First-principles data

r2SCAN predicts that a (112)-oriented NbNOF6 surface [#2] has an ionization potential of 10.04 eV. r2SCAN gives In2Ga3O6N [#44] a lattice thermal conductivity in its best direction at 300 K by the Boltzmann equation in r2SCAN of 35.84 W/(m K). strained cells' levels (r2SCAN, without spin-orbit coupling) predicts that rhombohedral AgBiSe2 [R-3m] has a holes' deformation potential of 3.5 eV. r2SCAN gives LiBaC12 [P6/mmm] (spin-orbit: if heavy) a logarithmic mean energy of the phonons that couple of 50.5 meV, a London penetration depth without defects in r2SCAN, with any correction for spin-orbit coupling of 41 nm, a coherence length without defects in r2SCAN, with any correction for spin-orbit coupling of 1563 nm and a product of λ and the phonons' mean square energy in r2SCAN, with any correction for spin-orbit coupling of 4767 meV². TASK predicts that the lithium magnesium tin selenide Li6Mg2SnSe6 [#148] has a calculated band gap of 3.25 eV. Experiment gives BeS (F-43m) a band gap of 5.5 eV. DD-RSH-CAM gives zinc-blende BeS [F-43m] a calculated band gap of 4.70 eV. r2SCAN gives a (331) slab of Fe2CoNi intermetallic [#225] a surface energy of 2.39 J/m2. r2SCAN gives MgGeTeO6 [P312] (temperature: 300, grain: 20) a lattice thermal conductivity in its best direction at 300 K by the Boltzmann equation in r2SCAN of 30.74 W/(m K), a mean lattice thermal conductivity with one isotope of each element at 300 K by the Boltzmann equation in r2SCAN of 25.82 W/(m K), a share of the heat-carrying phonons' scattering that is by four-phonon collisions at 300 K by the Boltzmann equation in r2SCAN of 1.6 %, a free path beyond which half of the heat is carried at 300 K by the Boltzmann equation in r2SCAN of 85.1 nm, a lattice thermal conductivity along a at 300 K by the Boltzmann equation in r2SCAN of 22.18 W/(m K) and a lattice thermal conductivity along b at 300 K by the Boltzmann equation in r2SCAN of 22.18 W/(m K). r2SCAN predicts that the (001) surface of Ag2MgGeS4 [I-4] has a surface energy of 0.56 J/m2. r2SCAN gives wurtzite MgSe a magnetic moment of 0.00 μB/atom. As measured, Li2W2O7 (P-1) has an optical gap of 4.03 eV (powder, absorption onset in UV-Vis diffuse reflectance) and a band gap of 4.03 eV (powder, UV-Vis diffuse reflectance). r2SCANh predicts that Li2W2O7 [C2] has a calculated least direct gap of 4.29 eV, a calculated band gap with spin-orbit coupling of 3.70 eV, a density of 6.21 g/cm³ and an energy above competing phases of 26 meV/atom. HSE06, on the structure from r2SCAN+U gives the barium nickel oxide Ba4NiO5 [#129] an electronic permittivity of 3.86. r2SCAN+U gives Cu13Mg6Co3RhSb3O26 [#146] a density of 5.73 g/cm³ and an energy above competing phases of 40 meV/atom. HSE06 predicts that the sodium vanadium sulfide Na5VS4 [#11] has a calculated band gap of 2.82 eV. r2SCAN predicts that ScV2MoC3H [C2/m] has a density of 5.73 g/cm³, an energy above competing phases of 39 meV/atom, a cohesive energy of 6.07 eV/atom and a states at Fermi level of 0.42 per eV per atom. HSE06 predicts that RhSiSe [#61] has a calculated band gap of 1.24 eV.